Computed values

Calculations on Mo1 S8 V1 W2 (Pmm2, orthorhombic) with PBE+D3(BJ) yield a lattice parameter a of 3.151 Å, a lattice parameter b of 11.90 Å, a unit-cell edge length c of 5.463 Å, a D$_{calc}$ of 6.248 g/cm3, a mean distance to the closest neighbouring atom of 2.380 Å and a min. V–1NN distance of 2.346 Å.

With PBE, we obtain for O4 Ti1 V1 (I$\bar{4}$m2, tetragonal) (-1% axial strain in the [001] direction) a lattice parameter a of 3.780 Å, a unit-cell edge length c of 9.467 Å, a D$_{calc}$ of 3.996 g/cm3, a mean distance to the closest neighbouring atom of 1.930 Å, a min. V–1NN distance of 1.923 Å and a distance from vanadium to the furthest atom in its first coordination sphere of 1.945 Å.

With PBE, we obtain for InGa3N4 (P3m1) (-1.6% uniaxial strain along [0001]) a lattice parameter a of 3.317 Å, a unit-cell edge length c of 21.32 Å, a D$_{calc}$ of 6.213 g/cm3, a mean distance to the closest neighbouring atom of 1.973 Å, a min. Ga–1NN distance of 1.932 Å and a distance from gallium to the furthest atom in its first coordination sphere of 2.007 Å.

Calculations on Al1 Ga2 In1 O6 (Cm, monoclinic) with PBE yield a lattice parameter a of 12.59 Å, a lattice parameter b of 3.130 Å, a unit-cell edge length c of 5.985 Å, a D$_{calc}$ of 5.456 g/cm3, a mean distance to the closest neighbouring atom of 1.902 Å and an angle between the a and c axes of the conventional cell of 103.2 deg.

With PBEsol, we obtain for AlCu (Pm-3m) a lattice parameter a of 2.961 Å, a D$_{calc}$ of 5.791 g/cm3 and a mean distance to the closest neighbouring atom of 2.564 Å. As measured, AlCu (η, C2/m) has a density of 5.31 g/cm³.

With PBE, we obtain for O6 Sr2 Ti1 Zr1 (P4mm, tetragonal) a lattice parameter a of 4.035 Å, a unit-cell edge length c of 8.280 Å, a D$_{calc}$ of 5.054 g/cm3 and a mean distance to the closest neighbouring atom of 2.109 Å.

With PBE, we obtain for NiCuIn (P63/mmc) a lattice parameter a of 4.364 Å, a unit-cell edge length c of 5.364 Å, a D$_{calc}$ of 8.901 g/cm3 and a mean distance to the closest neighbouring atom of 2.573 Å.

With PBEsol, we obtain for Ti2 W1 (I4/mmm, tetragonal) (-1.5% (001) biaxial strain) a lattice parameter a of 3.143 Å, a unit-cell edge length c of 9.612 Å, a D$_{calc}$ of 9.776 g/cm3, a mean distance to the closest neighbouring atom of 2.675 Å, a min. W–1NN distance of 2.675 Å and a distance from tungsten to the furthest atom in its first coordination sphere of 2.675 Å.

With PBE+D3(BJ), we obtain for Cl4 Cu1 Zn1 (P$\bar{4}$m2, tetragonal) a lattice parameter a of 3.639 Å, a unit-cell edge length c of 10.56 Å, a D$_{calc}$ of 3.215 g/cm3 and a mean distance to the closest neighbouring atom of 2.267 Å.

Calculations on Al1 Ga1 Sb2 (P3m1, trigonal) (+0.5% axial strain in the [1$\bar{1}$00] direction) with LDA yield a lattice parameter a of 4.309 Å, a unit-cell edge length c of 7.078 Å, a D$_{calc}$ of 4.980 g/cm3, a mean distance to the closest neighbouring atom of 2.635 Å, a min. Al–1NN distance of 2.640 Å and a distance from aluminum to the furthest atom in its first coordination sphere of 2.665 Å.

Calculations on Na1 Os1 S6 Sr2 (Fm$\bar{3}$m, cubic) with PBEsol yield a lattice parameter a of 9.586 Å, a D$_{calc}$ of 4.380 g/cm3, a mean distance to the closest neighbouring atom of 2.539 Å, a min. Na–1NN distance of 2.489 Å and a distance from sodium to the furthest atom in its first coordination sphere of 2.489 Å.

With PBEsol, we obtain for Cd3 Ni3 Te4 (Pm, monoclinic) a lattice parameter a of 6.383 Å, a lattice parameter b of 3.997 Å, a unit-cell edge length c of 8.731 Å, a D$_{calc}$ of 7.687 g/cm3, a mean distance to the closest neighbouring atom of 2.575 Å and an angle between the a and c axes of the conventional cell of 96.88 deg.

Calculations on Al3 Cu2 Ni1 (P4/mmm, tetragonal) with PBEsol yield a lattice parameter a of 2.953 Å, a unit-cell edge length c of 8.579 Å, a D$_{calc}$ of 5.920 g/cm3 and a mean distance to the closest neighbouring atom of 2.516 Å.

Calculations on Ba1 O3 Si1 (Amm2, orthorhombic) (-1% (001) biaxial strain) with PBEsol yield a lattice parameter a of 3.160 Å, a lattice parameter b of 6.270 Å, a unit-cell edge length c of 6.549 Å, a D$_{calc}$ of 5.462 g/cm3, a mean distance to the closest neighbouring atom of 1.857 Å and a min. O–1NN distance of 1.619 Å. Experimentally, unstrained Ba1 O3 Si1 (P212121) has a density of 4.4 g/cm³.

With PBEsol, we obtain for NiAuSn8 (C222) (-2.4% biaxial strain in the (100) plane) a lattice parameter a of 6.519 Å, a lattice parameter b of 11.15 Å, a unit-cell edge length c of 6.274 Å, a D$_{calc}$ of 8.776 g/cm3, a mean distance to the closest neighbouring atom of 2.693 Å and a min. Ni–1NN distance of 2.658 Å.

Calculations on Si3 Sn1 (Pmn2$_1$, orthorhombic) with r2SCAN yield a lattice parameter a of 4.037 Å, a lattice parameter b of 8.098 Å, a unit-cell edge length c of 5.713 Å, a D$_{calc}$ of 3.609 g/cm3, a mean distance to the closest neighbouring atom of 2.404 Å and a min. Si–1NN distance of 2.347 Å.

With PBE, we obtain for N2 Ta1 V1 (P$\bar{6}$, hexagonal) (-1% (0001) biaxial strain) a lattice parameter a of 5.039 Å, a unit-cell edge length c of 5.712 Å, a D$_{calc}$ of 10.31 g/cm3, a mean distance to the closest neighbouring atom of 1.980 Å, a min. V–1NN distance of 1.905 Å and a distance from vanadium to the furthest atom in its first coordination sphere of 2.101 Å.

Calculations on Al1 La1 Si1 (I4$_1$md, tetragonal) (-2.4% (001) biaxial strain) with LDA yield a lattice parameter a of 4.142 Å, a unit-cell edge length c of 14.75 Å, a D$_{calc}$ of 5.091 g/cm3, a mean distance to the closest neighbouring atom of 2.669 Å, a min. La–1NN distance of 3.162 Å and a distance from lanthanum to the furthest atom in its first coordination sphere of 3.242 Å. Measurements on unstrained Al1 La1 Si1 (I41md) find a = 4.306, c = 14.664 Å (single crystal, 150 K, single-crystal X-ray diffraction).

With PBE, we obtain for rutile PdO$_2$ (at a pressure of 8 GPa) a lattice parameter a of 4.514 Å, a unit-cell edge length c of 3.182 Å, a D$_{calc}$ of 7.090 g/cm3, a mean distance to the closest neighbouring atom of 1.971 Å, a min. O–1NN distance of 1.971 Å and a distance from oxygen to the furthest atom in its first coordination sphere of 2.006 Å. Experimentally, PdO2 (P42/mnm) at ambient pressure has a = 4.483, c = 3.101 Å (powder). Experimentally, PdO2 (rutile, P42/mnm) at ambient pressure has a density of 7.44 g/cm³ (powder, pycnometric).

With PBEsol, we obtain for C2 Si1 Zr1 (P3m1, trigonal) (at a pressure of 6 GPa) a lattice parameter a of 3.257 Å, a unit-cell edge length c of 38.73 Å, a D$_{calc}$ of 4.681 g/cm3, a mean distance to the closest neighbouring atom of 1.964 Å, a min. Si–1NN distance of 1.832 Å and a distance from silicon to the furthest atom in its first coordination sphere of 1.966 Å.

With PBEsol, we obtain for Nb1 O5 Ta1 (Pm, monoclinic) (+1% axial strain in the [001] direction) a lattice parameter a of 3.837 Å, a lattice parameter b of 3.854 Å, a unit-cell edge length c of 6.842 Å, a D$_{calc}$ of 6.090 g/cm3, a mean distance to the closest neighbouring atom of 1.922 Å and a min. O–1NN distance of 1.870 Å.

Calculations on Hf2 N5 Ti3 (R$\bar{3}$m, rhombohedral) (-1% axial strain in the [0001] direction) with PBEsol yield a lattice parameter a of 3.084 Å, a unit-cell edge length c of 36.86 Å, a D$_{calc}$ of 9.360 g/cm3, a mean distance to the closest neighbouring atom of 2.150 Å, a min. Ti–1NN distance of 2.115 Å and a distance from titanium to the furthest atom in its first coordination sphere of 2.164 Å.

Calculations on O5 Ta2 (I4/mmm, tetragonal) with PBEsol yield a lattice parameter a of 5.229 Å, a unit-cell edge length c of 9.548 Å, a D$_{calc}$ of 5.621 g/cm3 and a mean distance to the closest neighbouring atom of 1.901 Å. Experiment gives O5 Ta2 (rhombic) a density of 8.2 g/cm³.

Calculations on Ga1 In3 Te4 (I422, tetragonal) (at a pressure of 1.5 GPa) with r2SCAN yield a lattice parameter a of 8.280 Å, a unit-cell edge length c of 7.103 Å, a D$_{calc}$ of 6.305 g/cm3, a mean distance to the closest neighbouring atom of 2.990 Å, a min. Ga–1NN distance of 3.503 Å and a distance from gallium to the furthest atom in its first coordination sphere of 3.551 Å.

With r2SCAN, we obtain for O8 Si3 Ti1 (P3, trigonal) (at a pressure of 1.5 GPa) a lattice parameter a of 5.063 Å, a unit-cell edge length c of 8.889 Å, a D$_{calc}$ of 2.188 g/cm3 and a mean distance to the closest neighbouring atom of 1.625 Å.

With rev-vdW-DF2, we obtain for B1 N1 Ni1 P1 (P$\bar{6}$m2, hexagonal) (+1.2% (0001) biaxial strain) a lattice parameter a of 3.186 Å, a unit-cell edge length c of 6.293 Å, a D$_{calc}$ of 3.436 g/cm3, a mean distance to the closest neighbouring atom of 1.839 Å, a min. P–1NN distance of 1.839 Å and a distance from phosphorus to the furthest atom in its first coordination sphere of 1.839 Å.

With PBEsol, we obtain for Ga2AlP2As (Imm2) a lattice parameter a of 3.901 Å, a lattice parameter b of 11.71 Å, a unit-cell edge length c of 5.520 Å, a D$_{calc}$ of 3.994 g/cm3 and a mean distance to the closest neighbouring atom of 2.371 Å.

Calculations on KCo2Nb3O10 (P4/mmm) with PBE+U yield a lattice parameter a of 3.970 Å and a unit-cell edge length c of 14.96 Å.

With PBEsol, we obtain for Ba1 O6 Sr1 Ti2 (Imm2, orthorhombic) a lattice parameter a of 5.581 Å, a lattice parameter b of 7.845 Å, a unit-cell edge length c of 5.595 Å, a D$_{calc}$ of 5.649 g/cm3, a mean distance to the closest neighbouring atom of 2.062 Å and a min. Ba–1NN distance of 2.736 Å.

With PBE, we obtain for cubic LaAlO$_3$ (Pm$\bar{3}$m, cubic) a lattice parameter a of 3.811 Å, a D$_{calc}$ of 6.418 g/cm3 and a mean distance to the closest neighbouring atom of 2.063 Å. Experiment gives it a = 3.79 Å (E2_1 (perovskite type)). Experiment gives LaAlO3 (pseudocubic perovskite, R-3c) a density of 6.51 g/cm³ (single crystal, 298 K).

Calculations on Mg2Mn3AlSe8 (R-3m) (+1% biaxial strain in the (11-20) plane) with PBEsol yield a lattice parameter a of 7.601 Å, a unit-cell edge length c of 18.74 Å, a D$_{calc}$ of 4.680 g/cm3, a mean distance to the closest neighbouring atom of 2.552 Å, a min. Mn–1NN distance of 2.551 Å and a distance from manganese to the furthest atom in its first coordination sphere of 2.568 Å.

Calculations on Mo1 Te4 W1 (P2$_1$/m, monoclinic) (+3% axial strain in the [100] direction) with PBE+D3(BJ) yield a lattice parameter a of 6.485 Å, a lattice parameter b of 3.455 Å, a unit-cell edge length c of 13.29 Å, a D$_{calc}$ of 8.842 g/cm3, a mean distance to the closest neighbouring atom of 2.736 Å and a min. Mo–1NN distance of 2.699 Å.